Calculated properties

At the GGA-PBE level, cubic Fe5Ir3 (Im-3m) shows a ρ of 13.56 g/cm³, an energy above the convex hull of competing phases of 73 meV per atom, an E_coh of 5.82 eV/atom and a density of states at the Fermi level of 0.63 per eV per atom.

According to r²SCAN+rVV10 fit to orders, Monte Carlo, tetragonal Co2PtS3 (P42/mmc) has a Néel point from a spin-model fit to magnetic orders of 312 K.

According to r²SCAN, orthorhombic RbOH (Cmc21) has a bulk modulus K of 26 GPa.

Experimentally, WOCl2 (phase not stated) has a formation enthalpy of -648 kJ/mol, or -1.68 eV/atom (298 K). At the r²SCAN+rVV10 level, monoclinic WOCl2 (C2/m) (spin polarisation off) shows an E_f of -1.53 eV/atom.

According to r²SCAN+rVV10, orthorhombic Cs2WS4 (Pmn21) has a ρ of 4.06 g/cm³, an energy above the convex hull of competing phases of 37 meV per atom and an E_coh of 4.36 eV/atom.

At the constrained RPA (on PBEsol's bands without spin) level, monoclinic Cu(NO3)2 (C2/c) shows a Hubbard parameter U of the frontier d bands in the constrained random-phase approximation of 3.6 eV, a frontier d-band interaction-to-bandwidth ratio U/W (cRPA) of 2.82 and an energy cost of moving an electron between two ions divided by the hopping broadening of its orbitals of 2.98.

At the r²SCAN level, orthorhombic YBeO2F (Cmcm) shows a V/N of 11.6 A^3/atom.

At the r²SCAN level, orthorhombic Ba2Pd2Sn (Fdd2) shows a net spin moment of 0.00 Bohr magnetons per atom.

At the r²SCAN+rVV10 level, rhombohedral RbEuO2 (R-3m) (remark: the magnetic order is undecided) shows a net spin moment of 1.50 Bohr magnetons per atom.

At the r²SCAN level, ScMoOs2B2 (P-62m) shows a V/N of 12.1 A^3/atom.

Experimentally, Tl2TeBr6 (P4/mnc) has an optical gap of 2.06 eV (optical). According to GGA-PBE, tetragonal Tl2TeBr6 (P4/mnc) has a calculated band-gap energy of 2.20 eV.

According to r²SCAN, CaCu2MgN2 (P-4m2) has a net spin moment of 0.00 Bohr magnetons per atom.

According to r²SCAN, tetragonal GdCr2Si2C (P4/mmm) has a site magnetic moment (max.) of 6.99 Bohr magnetons, a magnetisation μ0M of 0.00 T, an absolute DOS spin polarization at EF of 0.0 % and an energy gain of the FM state over the most stable alternative spin configuration of -7 meV per magnetic atom.

According to r²SCAN+U, monoclinic CdNiF4 (P2/c) has a ρ of 5.35 g/cm³ and an energy above the convex hull of competing phases of 32 meV per atom.

At the r²SCAN+U level, cubic Cs2NaWBr6 (Fm-3m) shows a ρ of 4.68 g/cm³ and an energy above the convex hull of competing phases of -21 meV per atom.

According to r²SCAN+rVV10, orthorhombic La2MoO6 (Ccce) has an E_f of -3.22 eV/atom.

According to r²SCAN, monoclinic Lu3Co2Ir5B2 (Cm) has a net spin moment of 0.31 Bohr magnetons per atom.

At the GGA-PBE level, LaTiTaO6 (P-31c) shows a net spin moment of 0.00 Bohr magnetons per atom.

At the GGA-PBEsol level, orthorhombic PrMg5Pt2 (Immm) shows an E_f of -0.57 eV/atom.

At the r²SCAN+U+rVV10 level, Mo(OH)3·H2O (P1) shows an E_f of -1.28 eV/atom.

As measured, LaB3O6 (C2/c) has a volume of 10.60 Å³/atom (diffraction). According to HSE, monoclinic LaB3O6 (C2) has a V/N of 11.3 A^3/atom.

At the r²SCAN+rVV10 level, monoclinic KLu(CO3)2 (C2/c) shows a shear modulus of 29 GPa and an elastic modulus (E) of 77 GPa.

According to r²SCAN+U, orthorhombic LiFeVO4 (Cmcm) has a site magnetic moment (max.) of 3.42 Bohr magnetons, a magnetisation μ0M of 0.00 T and an energy gain of the FM state over the most stable alternative spin configuration of -8 meV per magnetic atom.

According to HSE, rhombohedral BaLu2SnO6 (R3) has a calculated lowest direct bandgap of 5.17 eV, a calculated band gap including spin-orbit coupling of 5.12 eV, a ρ of 8.18 g/cm³ and an energy above the convex hull of competing phases of 67 meV per atom.

According to r²SCAN, tetragonal Sm2Rh2Pb (P4/mbm) (remark: 4f moments left out) has a net spin moment of 0.00 Bohr magnetons per atom.

At the r²SCAN+rVV10 level, rhombohedral CuC4N3 (R-3c) shows a calculated lowest direct bandgap of 1.94 eV.

According to r²SCAN, monoclinic AgSnF8 (C2) has an E_f of -1.72 eV/atom.

At the r²SCAN level, monoclinic Sr2YWO6 (P21/c) shows a net spin moment of 0.00 Bohr magnetons per atom.

In the lab, CaFeO3 (Pnma) shows an ordered moment of 3.5 μB (for Fe, the larger of two Fe moments, in a spiral model, at 15 K, by neutron diffraction, on a powder). At the r²SCAN level, rhombohedral CaFeO3 (R-3c) shows a site magnetic moment (max.) of 3.12 Bohr magnetons, a magnetisation μ0M of 0.85 T, an absolute DOS spin polarization at EF of 5 % and an energy gain of the FM state over the most stable alternative spin configuration of 7.7 meV per magnetic atom.

According to HSE, orthorhombic N2O3 (P212121) has a calculated band-gap energy of 2.58 eV.

At the r²SCAN level, orthorhombic LuHf2TaO8 (Cmc21) shows a ρ of 10.09 g/cm³ and an E_coh of 7.60 eV/atom.

According to r²SCAN+U, VReBr2Cl4 (C2/m) has a ρ of 4.01 g/cm³ and an energy above the convex hull of competing phases of 29 meV per atom.